DFT results

Experiment gives CeO2 (Fm-3m) a volume of 13.19 Å³/atom (295 K, diffraction).
Q: What does r2SCAN meta-GGA give for ceria (cerium dioxide) (Fm-3m)?
A: The volume is 13.4 Å³/atom.

Task: estimate the r2SCAN meta-GGA result for ZrTiMn2Co2 (Imm2) (1/1 superlattice) (remark: doubtful: it relaxed to a cell whose proportions differ from the given one's by over 8%).
Answer: volume 14.4 Å³/atom

Task: estimate the HSE06 hybrid DFT result for Pd2Te (P6_3/mmc).
Answer: volume 19.3 Å³/atom

Q: What does PET-MAD-S 1.6 (machine-learned potential) give for NaPoSeS (P2/c) (2/2 superlattice)?
A: The volume is 25.5 Å³/atom.

Task: estimate the WC result for Li2MnCl4 (Cmmm).
Answer: volume 19.2 Å³/atom

Task: estimate the r2SCAN meta-GGA result for Hf2Ta2InGa (P2/c) (2/2 superlattice).
Answer: volume 19.2 Å³/atom

Q: What does DFT (PBEsol) give for Zr2V2GeSi (P4mm)?
A: The volume is 16.2 Å³/atom.

Q: What does WC give for NiAs-type scandium monotelluride (P6_3/mmc)?
A: The volume is 24.6 Å³/atom.

Task: estimate the r2SCAN meta-GGA result for Hf2AgN (P63/mmc).
Answer: volume 16.1 Å³/atom

Q: What does WC give for NaAgCdS2 (P3m1)?
A: The volume is 21.3 Å³/atom.

Task: estimate the DFT (PBEsol) result for Ta4Nb2Mo3W3 (R-3m) (2/2 superlattice).
Answer: volume 17.2 Å³/atom

As measured, Ag (P63/mmc) has a volume of 17.81 Å³/atom (diffraction).
Q: What does DFT (PBEsol) give for 2H-silver?
A: The volume is 16.7 Å³/atom.

Q: What does DFT (PBEsol) give for Ta4VWMn2 (P4/mmm) (2/2 superlattice)?
A: The volume is 14.9 Å³/atom.

Q: What does PET-OMat-S (machine-learned potential) give for AlGaSSe2 (Imm2) (1/1 superlattice)?
A: The volume is 28.5 Å³/atom.

Q: What does r2SCAN meta-GGA give for Li2Cd2Ag (P4/n) (2/2 superlattice) (remark: doubtful)?
A: The volume is 17.9 Å³/atom.

Task: estimate the DFT (PBEsol) result for MoWIr2Co4 (Cm) (2 + 2 superlattice).
Answer: volume 12.4 Å³/atom

Task: estimate the HSE06 hybrid DFT result for RhAuCd2In2 (P4/mmm) (4/4 superlattice).
Answer: volume 22.4 Å³/atom

Q: What does r2SCAN meta-GGA give for Cs3Rb3TeSe5 (P31m) (2/2 superlattice)?
A: The volume is 44.1 Å³/atom.

Task: estimate the r2SCAN meta-GGA result for Ti4InPb (Amm2) (1 + 1 superlattice).
Answer: volume 18.8 Å³/atom

Task: estimate the DFT (PBEsol) result for HfMn2AsP (Pmmn) (2/2 superlattice).
Answer: volume 13.7 Å³/atom

Task: estimate the rVV10 result for TaNbPt2Se6Te2 (P3m1) (2/2 superlattice).
Answer: volume 24.2 Å³/atom

Q: What does HSEsol give for HfW2N (P4/nmm)?
A: The volume is 13.6 Å³/atom.

Q: What does DFT (PBEsol) give for CsCl-type PtAl?
A: The volume is 14.3 Å³/atom.

Task: estimate the DFT-LDA result for IrAl5 (P4/mmm).
Answer: volume 15.2 Å³/atom

Task: estimate the SOGGA result for Ba3GeO (Pm-3m).
Answer: volume 29.5 Å³/atom

Q: What does PET-OMat-S (machine-learned potential) give for Ti2Pd2SiGe (Pmc21) (4 + 4 superlattice)?
A: The volume is 15.4 Å³/atom.

Task: estimate the MACE-MPA-0 (machine-learned potential) result for Cu5Pt5InPb (Pmmm) (1/1 superlattice).
Answer: volume 15.3 Å³/atom

Task: estimate the PET-OMat-S (machine-learned potential) result for ZrPt2Ga (P63/mmc).
Answer: volume 17.6 Å³/atom

Q: What does r2SCAN meta-GGA give for HZO (Pm) (3/3 superlattice)?
A: The volume is 11.3 Å³/atom.

Q: What does r2SCAN+SOC give for AgLaPd2Al2 (P-3m1)?
A: The volume is 19.5 Å³/atom.

In the lab, GeP (C2/m) shows a volume of 20.75 Å³/atom (90 K, diffraction).
Task: estimate the PET-OMat-S (machine-learned potential) result for tetragonal germanium phosphide (I4mm).
Answer: volume 18.3 Å³/atom

Task: estimate the rigid-ion Morse (force field) result for ZrTiSi2O8 (I-4m2) (1/1 superlattice).
Answer: volume 10.6 Å³/atom